Crystal & Space group & System & Method & Remark & Result & lab value \\
\hline
InAl7N2As6 & Pmm2 & - & PET-OMAD-S (machine-learned potential) & - & lowest optical phonon frequency at Γ (imaginary shown as negative) 22.33 1/cm & - \\
hexagonal gallium iron oxide & P63/mmc, No. 194 & moments aligned in the same direction & PBEsol & - & largest on-site spin moment 4.062 Bohr magnetons & FeGaO3 (Pc2_1n, Pna21): ordered moment = 4.5 μB (for Fe, Fe2 site) \\
TaAl2O4 & Imma & on the lattice of TaGa2O4 & r2SCAN & - & density of states within about 0.4 eV of the Fermi energy 0.450 states/eV per atom & - \\
monoclinic TiZrSe3Te & Cm, No. 8 & under biaxial strain of -3% in the (100) plane, other dimensions fixed & r2SCAN+rVV10 & - & average nearest-neighbour interatomic distance 2.604 Å; minimum first-shell distance around Se 2.538 Å; longest Se bond length in the first coordination shell 2.657 Å & - \\
BaSr2Ti3O9 & P4/mmm & +3% biaxial strain in the (100) plane, other dimensions held & rigid-ion Morse (force field) & - & strain energy per atom 23.05 meV atom⁻¹; average in-plane stress (σxx + σyy)/2 (tensile > 0) 9.196 GPa & - \\
In7P2As4Sb & R3m & at 4 GPa & r2SCAN & - & atomic volume 26.9 Å³/atom & - \\
monoclinic GaInB2As4 & Cm, No. 8 & - & r2SCAN & - & a-axis length 12.36 Å; lattice constant b 3.718 Å; c lattice constant 6.688 Å; ρ_calc 5.533 g/cm3; average nearest-neighbour interatomic distance 2.205 Å; β angle of the conventional unit cell 98.90 deg & - \\
tetragonal Cr2W4NbZrN4 & I4mm, No. 107 & - & PBEsol & - & density of states within about 0.4 eV of the Fermi energy 0.351 states/eV per atom & - \\
MnRu4Pb3 & I4/mmm & -0.8% biaxial strain in the (001) plane & PBEsol & - & calculated band gap Eg 0.00 eV & - \\
orthorhombic HfCrCN & Fdd2, No. 43 & - & r2SCAN+rVV10 & - & density of states within about 0.4 eV of the Fermi energy 0.187 states/eV per atom; near-EF spin polarization 40.44 %; largest on-site spin moment 2.482 Bohr magnetons & - \\
monoclinic PtHf3S4Te4 & P2/m, No. 10 & (100) biaxial strain, ε = +3% & MVS & - & density of states within about 0.4 eV of the Fermi energy 0.223 states/eV per atom & - \\
triclinic Au4B4TeSSe6 & P1, No. 1 & keeping the Ag4B4TeSSe6 lattice & HSE06 & - & average nearest-neighbour interatomic distance 2.152 Å & - \\
BaNi3Si & P4/nmm & - & SevenNet-0 (machine-learned potential) & - & lowest optical phonon frequency at Γ (imaginary shown as negative) -37.54 1/cm & - \\
trigonal Cd2BaP2 & P-3m1, No. 164 & (11-20) biaxial strain, ε = +1.5% & PET-OMAD-S (machine-learned potential) & without LO-TO splitting & highest optical phonon frequency at Γ 246 1/cm & unstrained Cd2BaP2 (P-3m1): highest zone-centre phonon = 262 cm⁻¹ (powder, Raman) \\
Hf2Nb2Si3 & C2/m & - & PET-MAD-S 1.6 (machine-learned potential) & without LO-TO splitting & highest optical phonon frequency at Γ 461 1/cm & - \\
Zr2MnZn & P4/mmm & - & HSE06 & - & ΔEf 0.21 eV atom⁻¹ & - \\
cubic GaMn2S4 & Fd-3m, No. 227 & - & HSE06 & not the ground state & density of states within about 0.4 eV of the Fermi energy 0.257 states/eV per atom; near-EF spin polarization 99.84 %; largest on-site spin moment 4.382 Bohr magnetons & - \\
monoclinic Ge3S4Te2 & C2/m, No. 12 & - & r2SCAN+D3(BJ) & - & ΔEf -0.16 eV atom⁻¹ & - \\
tetragonal HgK2SiTe4 & I-42m, No. 121 & +1.5% axial strain along [001] at fixed cross-section & mBJ & - & hole effective mass (harmonic mean over directions) 0.970 m₀ & - \\
rhombohedral Pd2Se3 & R-3m, No. 166 & keeping the Pd2Te3 lattice & r2SCAN+rVV10 & - & average nearest-neighbour interatomic distance 2.590 Å; mean radius of the first coordination shell around the selenium site 2.653 Å & - \\
rhombohedral Al2In3N4Sb & R3m, No. 160 & at a pressure of 4.5 GPa & r2SCAN & - & a-axis length 3.484 Å; c lattice constant 45.66 Å; ρ_calc 5.981 g/cm3; average nearest-neighbour interatomic distance 2.094 Å; minimum first-shell distance around N 1.816 Å; longest N bond length in the first coordination shell 2.241 Å & - \\
Au3Cu2 & R-3m & - & PBEsol & - & lowest optical phonon frequency at Γ (imaginary shown as negative) 41.05 1/cm & - \\
Zr2Mo2CN3 & Imm2 & +1% uniaxial strain along [010] & LDA (VWN) & - & calculated band gap Eg 0.00 eV & - \\
orthorhombic Mo3TaS8 & Imm2, No. 44 & - & GFN1-xTB (tight binding) & doubtful: it relaxed to a cell whose proportions differ from the given one's by over 8% & density of states within about 0.4 eV of the Fermi energy 0.337 states/eV per atom & - \\